First-principles data

Calculations on Lu2ZrO5 (C2/m) with r²SCAN yield a formation energy from the elements of -3.77 eV per atom. Calculations on MnCrF5 (C2/c) with HSE yield a formation energy from the elements of -2.99 eV per atom. With r²SCAN, we obtain for BaIn2Sb4 (Pnma) a formation energy from the elements of -0.51 eV per atom. Calculations on Nd4Ni3MnO12 (P-1) with r2SCAN+U yield a formation energy from the elements of -2.62 eV per atom. With r²SCAN, we obtain for CaTb2S4 (I-42d) a formation energy from the elements of -2.40 eV per atom. Calculations on gamma-TeO2 (P212121) with HSE yield a formation energy from the elements of -0.94 eV per atom. In the lab, TeO2 (P41212) shows a formation enthalpy of -77.3 kcal/mol (298 K). With r2SCAN+rVV10, we obtain for In4SbS8 (Cm) a formation energy from the elements of -0.54 eV per atom. With r²SCAN, we obtain for Pb2CdTeO6 (C2/c) a formation energy from the elements of -1.27 eV per atom. Calculations on Hf2Zn3 (I4/mmm) with r²SCAN yield a formation energy from the elements of -0.18 eV per atom. Calculations on CsSn6Te8 (Immm) with r2SCAN+rVV10 yield a formation energy from the elements of -0.39 eV per atom. With r²SCAN, we obtain for Heusler Co2ZrAl a formation energy from the elements of -0.51 eV per atom. Calculations on epsilon-VO(PO4) (Cc) with r²SCAN yield a formation energy from the elements of -2.44 eV per atom. Experiment gives VO(PO4) (phase not stated) a formation enthalpy of -1658.5 kJ/mol, or -2.4556 eV/atom (298 K). With r²SCAN, we obtain for BaHg2Bi (Pnma) a formation energy from the elements of -0.49 eV per atom. Calculations on Er2Ni2In (P4/mbm) with r²SCAN yield a formation energy from the elements of -0.56 eV per atom. With r2SCAN+U, we obtain for MnGaSnO5 (Pnnm) a formation energy from the elements of -1.88 eV per atom. Calculations on ZrS3 (P2_1/m) with r2SCAN+rVV10 yield a formation energy from the elements of -1.44 eV per atom. Experimentally, it has a formation enthalpy of -1.606 eV/atom (powder, assessed value from Chemical Thermodynamics of Zirconium). Calculations on CaPtIn (Pnma) with r²SCAN yield a formation energy from the elements of -0.94 eV per atom. With r²SCAN, we obtain for Li4CoTeO6 (C2) a formation energy from the elements of -1.81 eV per atom. Calculations on orthorhombic LaGaO3 (Pnma) with r²SCAN yield a formation energy from the elements of -2.96 eV per atom. Calculations on Ba8CuIn2 (C2/m) with r2SCAN+rVV10 yield a formation energy from the elements of -0.23 eV per atom. With HSE, we obtain for Y3InS6 (Pnnm) a formation energy from the elements of -1.90 eV per atom. With r²SCAN, we obtain for TcAlSi (I4mm) a formation energy from the elements of -0.67 eV per atom. Calculations on PtGeSe (Pca2_1) with r2SCAN+rVV10 yield a formation energy from the elements of -0.62 eV per atom. With r²SCAN, we obtain for ZrGe2O6 (P-31m) a formation energy from the elements of -2.44 eV per atom. Calculations on antiperovskite Fe3RhN (Pm-3m) with r²SCAN yield a formation energy from the elements of -0.14 eV per atom. Calculations on cryolite-type K3YF6 (P2_1/c) with r2SCAN0 yield a formation energy from the elements of -3.65 eV per atom. Calculations on Rb2TlSbBr6 (Fm-3m) with r2SCAN+rVV10 yield a formation energy from the elements of -1.22 eV per atom. Calculations on CdSnTeO6 (P312) with HSE yield a formation energy from the elements of -1.26 eV per atom. Calculations on α-P4S4 (C2/c) with r2SCAN+D4 yield a formation energy from the elements of -0.16 eV per atom. In the lab, P4S4 (phase not stated) shows a formation enthalpy of -170.5 kJ/mol (298 K). With r2SCAN+rVV10, we obtain for Na2CuP (Cmcm) a formation energy from the elements of -0.45 eV per atom. Calculations on HfZr3O8 (I-42m) with r²SCAN yield a formation energy from the elements of -3.73 eV per atom. Calculations on Li2SrBr4 (C2/m) with r2SCAN+rVV10 yield a formation energy from the elements of -1.98 eV per atom.